ordered Sn0.5Ge0.5S0.5Se0.5 (space group Pm), +3% biaxial strain parallel to (001) by GLLB-SC => computed VBM–CBM gap 1.7 eV
Si8TaW3 (space group Immm) by DFT (PBEsol) => ΔEf -0.5 eV atom⁻¹
elpasolite cesium silver antimony chloride, +1% biaxial strain parallel to (110) by PET-OMAD-S+D3(BJ) (machine-learned potential) => average volume per atom 29 Å3/atom; vs lab value: unstrained Cs2AgSbCl6 (Fm-3m): volume 30.32 Å³/atom (213 K, diffraction)
Ge4WZrO8 (space group P2/m) by PET-MAD-S 1.6 (machine-learned potential) => bulk modulus B0 56 GPa
α-tin (space group Fd-3m) by r2SCAN meta-GGA => average volume per atom 35 Å3/atom; vs lab value: volume 34.19 Å³/atom (diffraction)
AuCl6Cs2Sc (space group Pmn2_1), under an applied pressure of 4 GPa by LAK => computed VBM–CBM gap 1.5 eV
Cu3Ni3Sn2 (space group Amm2), -0.75% biaxial strain parallel to (001) by DFT (PBEsol) => average volume per atom 13 Å3/atom
PbSi7 (space group Pm), in the unit cell of GeSi7 by WC => density of electronic states g(E) within roughly 0.2 eV on either side of the Fermi level 0.092 states/eV per atom
defect chalcopyrite zinc gallium selenide by PET-OMAD-S+D3(BJ) (machine-learned potential) => average volume per atom 22 Å3/atom
SnCdSeTe (space group R3m) by HSE06@PBE (remark: doubtful: the step to a band edge, which was taken from another method's bands, may not hold here) => computed lowest direct band-gap energy E_dir 0.568 eV
BiGeSbTe4, nanosheet, uniaxially strained by +3% along a shortest lattice vector, transverse dimensions unchanged by PET-MAD-S 1.6 (machine-learned potential) => E(ε) − E(0) 4.717 meV/atom, uniaxial stress (tension positive) 2.152 N/m
cubic perovskite PZO by DFT (PBE) => electron effective mass 0.28 m_e
Sn3SiSe8 (space group Pmmm) by DFT (PBE) => density of electronic states g(E) within roughly 0.4 eV on either side of the Fermi level 0.387 states/eV per atom
delta-hafnium nitride by AM05 => computed VBM–CBM gap 0.0 eV; vs lab value: band gap 0 eV (a metal, no gap)
Fe2GaO4 (space group Imma), +2.4% biaxial strain in the (001) plane, other dimensions held by DFT (PBE) => average nearest-neighbor distance 1.990 Å, smallest first-neighbour distance of oxygen 1.938 Å, maximum first-shell bond length around oxygen 2.113 Å
ordered Al0.5Ga0.5VSe4 (space group C2), +1.5% biaxial strain parallel to (001) by DFT (PBEsol) => E(ε) − E(0) 1.613 meV/atom, average in-plane stress (tensile positive) 0.670 GPa
BaCd2P2 (space group P-3m1), +1.6% equibiaxial strain in (0001), other strain components zero by DFT (PBE) (remark: without LO-TO splitting) => top zone-centre optical mode 237 cm^-1; vs lab value: unstrained BaCd2P2 (P-3m1): highest zone-centre phonon 262 cm⁻¹ (powder, Raman)
CuMnPd2 (space group Fm-3m) by MS2 (remark: doubtful) => mean Fermi velocity ⟨vF⟩ 7.244 10⁵ m/s
fcc nickel by DFT (PBE) => average volume per atom 11 Å3/atom; vs lab value: volume 10.94 Å³/atom (diffraction)
AgBi2Mg4Sb3 (space group Pm) by DFT (PBE) => mean Ag-site bond distance (CN = 4) 3.015 Å
Zr3Si3N8 (space group R3) by SevenNet-l3i5 (machine-learned potential) => bulk modulus B0 154 GPa
ordered PbZr0.5Ti0.5O3 (space group Amm2) by revTPSS => electron effective mass 0.30 m_e
C49 HfSi2 (space group Cmcm) by optB88-vdW (remark: doubtful: it includes the strain energy of another functional's geometry) => ΔEf -0.5 eV atom⁻¹
α-PbO2-type titanium dioxide, +3% biaxial strain parallel to (010) by vdW-DF-cx => computed lowest direct band-gap energy E_dir 2.296 eV; vs lab value: unstrained TiO2 (anatase, I41/amd): smallest direct gap 3.5 eV